Calculated properties

Li2Cd2NSb [R3m] by PBEsol => V/N 18 Å³/atom
PdNi [P-3m1, trigonal], -1% biaxial strain parallel to (0001) by PBE => density of states within about 0.2 eV of the Fermi energy 1.913 states/eV per atom, average band velocity magnitude at E_F 2.170 10⁵ m/s, spin polarisation in the vicinity of the Fermi level -73.26 %, largest single-site spin moment (m_max) 0.816 μ_B
SnO [Cmc21] by PBEsol+D3(BJ) => calculated bandgap energy 1.1 eV [lab value: SnO (P4/nmm): band gap = 0.7 eV]
YNbO4 [P2/c], -2% biaxial strain in the (010) plane by PBEsol => longest Y bond length in the first coordination shell 2.447 angstrom, strain component in the direction normal to (010) 1.941 %
HfSiGe2 [Pm, monoclinic] by PBE (remark: doubtful: the cell's symmetry or starting geometry may have kept it from a lower structure) => enthalpy of formation 0.1 eV atom⁻¹
Sr4GeBr4 [P-43m, cubic] by PET-OMat-S (machine-learned potential) => frequency of the lowest Γ-point optical mode (negative values denote imaginary frequencies) 46.40 cm-1
TaB [Fm-3m] by CHGNet 0.3.0 (machine-learned potential) => V/N 12 Å³/atom [lab value: TaB (Cmcm): volume = 11.21 Å³/atom (diffraction)]
Cs2FBr [P4/mmm, tetragonal] by PBEsol (remark: doubtful) => hole eff. mass (directional harmonic avg.) 4.727 m_e
Mg2Co3O5 [I-4m2, tetragonal], external pressure of 12 GPa by PBE => largest single-site spin moment (m_max) 2.344 μ_B
cobalt aluminate spinel by optB88-vdW => total magnetic moment per atom 0.0 μ_B/atom
spinel zinc indate by PBEsol => calculated bandgap energy 1.2 eV
Na4TiSiF12 [R-3m, rhombohedral] by MACE-MPA-0 (machine-learned potential) => frequency of the lowest Γ-point optical mode (negative values denote imaginary frequencies) -126.7 cm-1
SnSiTe, atomically thin sheet by WC => calculated bandgap energy 0.0 eV
GaAl2As3 [P3m1], +0.8% uniaxial strain along [1-100] by LDA => electron band mass 0.08 m_e
Ga3As2Sb [I-4m2, tetragonal] by PET-OMAD-S (machine-learned potential) => C44 44.31 GPa, Poisson's ratio ν_H in the Hill approximation 0.253, empirically estimated Vickers hardness 5.116 GPa, aggregate compressional wave velocity V_P 4.346 km s⁻¹, isotropic aggregate V_S 2.501 km s⁻¹, θ_D from the mean sound velocity 284.4 K
ordered Zn0.2Hg0.8S [I-4m2, tetragonal] by r²SCAN (remark: without LO-TO splitting) => maximum zone-center phonon frequency (no LO-TO splitting) 283 cm-1
NaTiNCl [R3m, rhombohedral] by PET-OMat-S (machine-learned potential) => C44 25.01 GPa, Poisson's ratio ν_H in the Hill approximation 0.267, aggregate compressional wave velocity V_P 6.008 km s⁻¹, isotropic aggregate V_S 3.389 km s⁻¹, θ_D from the mean sound velocity 452.7 K
MgSiO3 (magnesium metasilicate) [R3c, rhombohedral] by MACE-MPA-0 (machine-learned potential) (remark: without LO-TO splitting) => maximum zone-center phonon frequency (no LO-TO splitting) 823 cm-1 [lab value: MgSiO3 (R-3): highest zone-centre phonon = 802 cm⁻¹ (powder, 293 K, Raman spectroscopy)]
ordered Ga0.5Al0.5N [P3m1, trigonal] by SevenNet-0 (machine-learned potential) => enthalpy of formation -1.0 eV atom⁻¹
BAl5P6 [Cm, monoclinic] by PBE => average distance from the B site to its 4 nearest neighbors 2.118 angstrom
ScBiSb2S6, atomically thin sheet by WC (remark: doubtful) => ionisation energy 6.2 eV
Cu6InAuS4 [R-3], -0.5% biaxial strain in the (10-10) plane by PBEsol (remark: doubtful: the cells may differ in a second way, such as a distortion that only some of them made, so their differences needn't come from the stated change) => density 7.122 g/cm^3, nearest-neighbor distance averaged over all atoms 2.406 angstrom, shortest Cu–neighbor distance in the first coordination shell 2.347 angstrom, longest Cu bond length in the first coordination shell 2.617 angstrom, strain component in the direction normal to (10-10) 0.662 %
ordered Hf0.5Zr0.5WMo [Imm2, orthorhombic] by PBEsol => V/N 18 Å³/atom
AuCu5Sn4Bi2 [Cm, monoclinic], -2.25% biaxial strain parallel to (001) by r²SCAN => cell length a 21.85 angstrom, lattice constant b 4.152 angstrom, c-axis lattice parameter 5.241 angstrom, density 9.829 g/cm^3, nearest-neighbor distance averaged over all atoms 2.651 angstrom, shortest Au–neighbor distance in the first coordination shell 2.614 angstrom
PdCo3 [R-3m, rhombohedral] by r²SCAN (remark: doubtful: it includes the strain energy of another functional's geometry) => enthalpy of formation 0.1 eV atom⁻¹
EuFe2PAs [I4mm, tetragonal], -2.4% [100] uniaxial strain, lateral dimensions fixed by r²SCAN+rVV10 => largest single-site spin moment (m_max) 6.435 μ_B
ordered Sn0.25Si0.75C [P3m1, trigonal], +3% biaxial strain parallel to (0001) by PBEsol => elastic strain energy 29.56 meV/atom, half-trace of the in-plane stress tensor (compression negative) 12.86 GPa
ordered HgS0.5Te0.5 [P3m1, trigonal] by PBE => V/N 32 Å³/atom
BaMg2P2 [P-3m1, trigonal] by GW (G0W0 from LDA) => calculated minimum direct energy gap 2.576 eV
MgZn2O3 [Cm, monoclinic] by MACE-MPA-0 (machine-learned potential) => V/N 12 Å³/atom
MoPd2Co3Si3 [Amm2, orthorhombic] by revTPSS (remark: doubtful: it includes the strain energy of another functional's geometry) => enthalpy of formation -0.5 eV atom⁻¹
CdGeSe2 [P4mm, tetragonal] by rVV10 => frequency of the lowest Γ-point optical mode (negative values denote imaginary frequencies) -97.28 cm-1